Simulation summary

r2SCAN gives orthorhombic Ti3ZrN4 (No. 65) a volume of 10.3 Å³ per atom.
PBE gives orthorhombic Si2GeO6 (No. 21) a volume of 14.9 Å³ per atom.
PBE+D4 predicts that hexagonal ZnSiN2 (zinc silicon nitride) (No. 187) (at a pressure of 6 GPa) has a volume of 10.9 Å³ per atom.
PET-OMat-S (machine-learned potential) predicts that rhombohedral SbBN2 (No. 160) has a volume of 10.8 Å³ per atom.
Measurements on unstrained ScRu (Pm-3m) find a volume of 16.43 Å³/atom (diffraction). PBE gives B2 ScRu (Pm-3m) (+1.5% biaxial strain in the (001) plane) a volume of 16.9 Å³ per atom.
In experiments on SiO2 (P6222), the volume is 13.23 Å³/atom (diffraction). PBEsol gives SiO2 (P6222) a volume of 13.8 Å³ per atom.
GFN1-xTB (tight binding) gives trigonal Al3Ga5As8 (No. 156) (P3m1 ordering, 38% unlike pairs) a volume of 23.1 Å³ per atom.
LDA predicts that trigonal Li5NaP2 (No. 156) has a volume of 15.4 Å³ per atom.